{"compound": "Cs3Fe2F9", "space_group": "P63/mmc", "method": "PBE+U", "volume [Å³ per atom]": 19.7, "experimental value": "volume 18.45 Å³/atom (diffraction)"}
{"compound": "Ge2Sn5C", "space_group": "Pm", "method": "DFT-PBE", "calculated density [g/cc]": 5.588, "avg. NN distance r_NN [Å]": 2.410, "cell length a [Å]": 7.428, "unit cell dimension b [Å]": 4.236, "lattice parameter c [Å]": 7.532, "lattice angle β of the conventional cell [°]": 109.7}
{"compound": "Mg5S3Se2", "space_group": "R3m", "method": "PET-OMat-S (machine-learned potential)", "K_0 [GPa]": 49}
{"compound": "YHg", "space_group": "Pm-3m", "method": "DFT-PBE", "K_0 [GPa]": 65}